Calculated properties

Formula; Symmetry; System; Theory; Remark; Result; experimental value
hexagonal praseodymium(III) oxide; -; with r2SCAN cell and atomic positions; CAM-B3LYP; 4f levels left out; calculated least direct gap 8.75 eV; -
skutterudite cobalt triphosphide; -; with r2SCAN cell and atomic positions; HSE06; -; calculated band gap 0.19 eV; band gap 0.43 eV (skutterudite, 298 K)
tetragonal silver indium selenide; -; -; PBEsol; -; formation energy -0.37 eV/atom; formation enthalpy -241.8 kJ/mol
CoBr2 (cobalt(II) bromide); P-3m1, No. 164; -; revTPSS; it relaxed far from the starting structure; spin moment of Co 2.53 μB; ordered moment 2.86 μB (for Co, 4.2 K)
Th2Se5; Pbcn, No. 60; with r2SCAN cell and atomic positions; HISS; -; calculated least direct gap 1.62 eV; -
ReB4 (rhenium tetraboride); P63/mmc, No. 194; -; revPBE; -; volume 8.2 Å³/atom; -
cubic GaV4Se8; -; -; revTPSS; -; lattice constant a 10.131 Å; a = 10.135 Å (diffraction)
ZnSO4·7H2O; P212121; -; r2SCAN+rVV10; -; "lattice constant a 6.661 Å; lattice constant b 11.720 Å; lattice constant c 11.847 Å"; -
Heusler Co2TiSn; Fm-3m, No. 225; -; revPBE+D3; -; volume 13.4 Å³/atom; volume 14.02 Å³/atom (diffraction)
Co3Al2Si3O12; Ia-3d, No. 230; -; vdW-DF2; -; calculated least direct gap 1.26 eV; -
V6O13 (hexavanadium tridecaoxide); C2/m, No. 12; -; PBE; -; "spin moment of V 0.74 μB; spin moment of O 0.11 μB"; -
NaCaB5O6(OH)6·5H2O; P-1, No. 2; -; B3LYP; -; volume 8.8 Å³/atom; volume 8.61 Å³/atom (diffraction)
Tl6SeI4; P4/mnc; on the r2SCAN+rVV10 structure; evGW0; -; calculated least direct gap 2.57 eV; band gap 1.86 eV (tetragonal, direct)
B1 sodium fluoride; -; -; r2SCAN+rVV10; -; TO phonon at Γ 272 cm⁻¹; zone-centre TO phonon 239 cm⁻¹ (table mostly at 300 K)
C15 CePt2; -; -; HSEsol; in its own antiferromagnetic order; net magnetic moment 0.00 μB/atom; -
RuGa2; Fddd, No. 70; -; rVV10; -; volume 14.8 Å³/atom; -
Li2ZrF6 (lithium hexafluorozirconate); P-31m, No. 162; -; HSE06+D3; -; highest phonon at Γ with LO-TO splitting 645 cm⁻¹; -
ThOTe (thorium oxytelluride); P4/nmm, No. 129; with r2SCAN cell and atomic positions; DD-r2SCANH with spin-orbit coupling; it relaxed far from the starting structure; calculated band gap 1.37 eV; optical gap 1.45 eV (at an unstated temperature, by optical absorption, on a single crystal)
NbSe3; P21/m; -; AM05; -; volume 22.6 Å³/atom; volume 21.24 Å³/atom (diffraction)
B2 cesium iodide; -; structure from r2SCAN with the rVV10 vdW correction; r2SCAN+rVV10 with independent particles and HSE06's gap, at long wavelengths; -; "refractive index 1.84; birefringence 0.000"; refractive index 1.79 (emission peak 550 nm)
mullite-type Bi2Fe4O9; -; -; LDA; -; formation energy -1.43 eV/atom; -
zinc-blende gallium phosphide; F-43m, No. 216; -; OFR2; -; "elastic constant C33 141 GPa; elastic constant C44 69.2 GPa; elastic constant C66 69.2 GPa"; C44 70.47 GPa (zincblende, single crystal, 300 K, n-type, 1-8e16 cm-3)
spinel cadmium ferrite; -; -; PBEsol; -; formation energy -1.16 eV/atom; formation enthalpy -1065 kJ/mol (298 K)
Cd12Ge17B8O58; P-4, No. 81; -; HSE06+D3; -; volume 10.9 Å³/atom; volume 11.02 Å³/atom (293 K, diffraction)
Eu (europium); Im-3m, No. 229; -; rev-vdW-DF2; -; bulk modulus 16 GPa; Eu (bcc, Im-3m): bulk modulus 8.3 GPa (300 K)
MoPt2-type VPt2; -; -; BEEF-vdW, with its ensemble's spread; -; formation energy -0.51 eV/atom; formation enthalpy -111.6 kJ/mol (direct synthesis calorimetry at 1473 K)
Nb2AlC MAX phase; P63/mmc; -; r2SCAN+rVV10; -; "longitudinal speed of sound 7.37 km/s; transverse speed of sound 4.34 km/s; Debye temperature 586 K"; longitudinal speed of sound 7.125 km/s (polycrystal, ultrasonic speeds of sound), transverse speed of sound 4.31 km/s (by ultrasonic pulse echo, on a polycrystal), Debye temperature 577 K (211 MAX phase, from elastic constants)
CsCeCdSe3; Cmcm, No. 63; -; PBE; -; calculated band gap 0.33 eV; band gap 2.4 eV (orthorhombic)
Cs2HgCl4; Pnma; -; LDA; -; "elastic constant C33 13.5 GPa; elastic constant C44 2.0 GPa; elastic constant C66 1.4 GPa"; -
CaTaO2N; Pmc21; on the r2SCAN structure; G0W0@HSE06; -; calculated least direct gap 3.22 eV; CaTaO2N (orthorhombic perovskite, Pnma): band gap 2.4 eV (powder, diffuse reflectance)
Pb4(BO3)2(SO4); P21/c, No. 14; with r2SCAN cell and atomic positions; HLE17; -; calculated band gap 4.12 eV; band gap 4.03 eV (monoclinic)
K2CuIn3Se6; C2/c; -; AM05; -; calculated band gap 0.77 eV; -